DFT (r2SCAN) run on Y2Se3S (Pc) finished: volume = 22.5 Å³ per atom
DFT (r2SCAN) run on monoclinic CdIrNa2O4 (No. 12) finished: density = 7.24 g/cm³, energy above competing phases = 23 meV/atom, cohesive energy = 4.03 eV/atom
DFT (r2SCAN) run on tetragonal Fe2GePt (No. 119) finished: volume = 13.5 Å³ per atom
DFT (r2SCAN) run on orthorhombic GaH2Rb (No. 63) finished: computed band gap = 1.26 eV
r2SCAN+rVV10 run on KTl2PdCl5 (P4/mmm) finished: volume = 28.5 Å³ per atom
r2SCAN+D3 run on monoclinic LuNa2SbTe4 (No. 10) finished: density = 5.82 g/cm³, energy above competing phases = 3 meV/atom
hybrid DFT (HSE06) run on trigonal Cl6Cs2CuIn (No. 164) finished: computed least direct gap = 2.97 eV
DFT (PBE) run on LaBC3 (Pbam) finished: volume = 11.3 Å³ per atom
DFT (PBE) run on spinel Co2GeO4 finished: formation energy = -1.07 eV per atom
DFT (r2SCAN) run on tetragonal AlNb4 (No. 139), (110) surface finished: work function = 4.64 eV
DFT (r2SCAN) run on hexagonal Ge4MnNi6Si2 (No. 191) finished: computed band gap = 0.00 eV
DFT (PBE) run on tetragonal PW2 (No. 129) finished: magnetic moment = 0.00 μB per atom
DFT (PBE) run on Li2Sn (Fm-3m) finished: formation energy = -0.07 eV per atom
DFT (r2SCAN) run on SrNi2Si (Pmmn) finished: density = 5.28 g/cm³, energy above competing phases = -51 meV/atom, cohesive energy = 4.45 eV/atom, states at Fermi level = 0.33 per eV per atom
DFT (r2SCAN) run on Sr3Pt17Au5 (C2/m) finished: density = 16.28 g/cm³, energy above competing phases = 44 meV/atom, cohesive energy = 5.15 eV/atom, states at Fermi level = 0.74 per eV per atom
DFT (r2SCAN) run on orthorhombic IrOsW (No. 62) finished: magnetic moment = 0.00 μB per atom
HSE06+D3 run on monoclinic Cd3I10Sr2 (No. 12) finished: formation energy = -1.15 eV per atom
r2SCAN+U+rVV10 run on tetragonal Br2ClCrCs (No. 127) finished: largest atomic moment = 3.52 μB, magnetisation = 0.00 T, lead of parallel spins over the best other order = -3 meV per magnetic atom
hybrid DFT (HSE06) run on orthorhombic AgIO3 (No. 19) finished: computed least direct gap = 4.16 eV; vs observed: AgIO3 (Pca21): band gap 3.4 eV (approximate value)
r2SCAN+U run on KCuNiF6 (F-43m) finished: density = 3.93 g/cm³
derived from a Pourbaix diagram (r2SCAN+U, with tabulated energies of ions and oxides) run on rhombohedral BaNi4O8 (No. 166) finished: largest driving force per Ni atom to decompose in water at pH 0 from 1.23 to 1.8 V = 1.54 eV
HSEsol run on orthorhombic AgBiBr6Cs2 (No. 63) finished: computed least direct gap = 1.43 eV, computed band gap with spin-orbit coupling = 0.85 eV, density = 5.00 g/cm³, energy above competing phases = 27 meV/atom; vs observed: AgBiBr6Cs2 (Fm-3m): smallest direct gap 2.5 eV (film, optical absorption); AgBiBr6Cs2 (double perovskite, Fm-3m): band gap 2.1 eV (single crystal, indirect)
hybrid DFT (HSE06) run on tetragonal ordered K0.5Li0.5F (No. 122) finished: computed band gap = 8.88 eV
DFT (PBE) run on monoclinic LiO6SbY2 (No. 14) finished: density = 5.43 g/cm³, cohesive energy = 5.77 eV/atom